Calculated properties

With PBE, we obtain for Li4Cu2GeSb (P-4m2) (+3.6% biaxial strain in the (100) plane) a lattice constant c of 6.455 Å, a density of 4.703 g/cm³, a mean distance to the nearest neighbour of 2.630 Å, a shortest distance from Ge to its first shell of neighbours of 2.568 Å, a longest distance from Ge to its first shell of neighbours of 2.691 Å and a strain normal to the (100) plane of -1.301 %.

Calculations on GePd2Si (Pmn2_1) (ε_[010] = +3%, uniaxial) with PBE yield a lattice constant a of 3.404 Å, a lattice constant b of 5.992 Å, a lattice constant c of 6.248 Å, a density of 8.172 g/cm³, a mean distance to the nearest neighbour of 2.517 Å and a shortest distance from Si to its first shell of neighbours of 2.466 Å.

With PBE, we obtain for O8TiZr3 (Amm2) a lattice constant a of 3.572 Å, a lattice constant b of 7.103 Å, a lattice constant c of 10.57 Å, a density of 5.568 g/cm³ and a mean distance to the nearest neighbour of 2.004 Å.

Calculations on AlGe2SbSe5 (P3m1) with MS2 yield a calculated band gap of 0.32 eV.

With WC, we obtain for bcc Nb a density of states within about 0.2 eV of the Fermi level of 1.492 states/eV per atom and a mean Fermi velocity of 5.689 10⁵ m/s.

Calculations on AgCl2Li (Pmn2_1) with PBEsol yield a bulk modulus of 27 GPa.

With PBEsol, we obtain for As2Co2NiPt (P-62m) a calculated band gap of 0.00 eV.

Calculations on Ga3Li3NbO8 (R-3m) with MACE-MPA-0 (machine-learned potential) yield an elastic constant C44 of 24.02 GPa, a Poisson's ratio (Hill average) of 0.302, a longitudinal speed of sound in a polycrystal of 5.775 km/s, a transverse speed of sound in a polycrystal of 3.078 km/s and an elastic Debye temperature of 468.9 K.

With PBEsol, we obtain for a sheet of InScSTe2 (-2% biaxial strain in its plane) (remark: doubtful) an ionization potential of 4.67 eV.

In the lab, CsPbBr3 (Pm-3m) at ambient pressure shows a = 5.87 Å (diffraction). In the lab, CsPbBr3 (orthorhombic, Pnma) at ambient pressure shows a density of 4.86 g/cm³. Calculations on cubic CsPbBr3 (Pm-3m) (at 0.5 GPa) with PBE yield a lattice constant a of 5.951 Å, a density of 4.568 g/cm³ and a mean distance to the nearest neighbour of 3.222 Å.

With PBE, we obtain for CGeSn2 (R3m) a volume of 22.7 Å³ per atom.

As measured, unstrained GaInS3 (P61) has a band gap of 2.73 eV (imaging spectroscopic ellipsometry). With HSE06@PBE, we obtain for GaInS3 (R32) (-0.8% biaxial strain parallel to (0001)) a calculated smallest direct gap of 1.592 eV.

In the lab, Cs2AgInBr6 (Fm-3m) at ambient pressure shows an optical gap of 2.36 eV (powder, diffuse reflectance). Calculations on double perovskite Cs2AgInBr6 (Fm-3m) (at 6 GPa) with PBE yield a calculated band gap of 0.00 eV.

Calculations on MnO3Zr (R-3) (ε_[1-100] = -0.8%, uniaxial) with PET-OMat-S (machine-learned potential) yield an energy relative to the unstrained cell of 0.435 meV/atom and a uniaxial stress, positive in tension of -1.352 GPa.

With PBEsol, we obtain for InPb (Pm-3m) a density of states within about 0.2 eV of the Fermi level of 0.486 states/eV per atom, a mean Fermi velocity of 13.17 10⁵ m/s, an elastic constant C11 of 41.32 GPa, an elastic constant C12 of 47.83 GPa and an elastic constant C44 of 15.03 GPa.

With PBEsol, we obtain for NbO2 (Pbcn) a density of states within about 0.4 eV of the Fermi level of 0.545 states/eV per atom.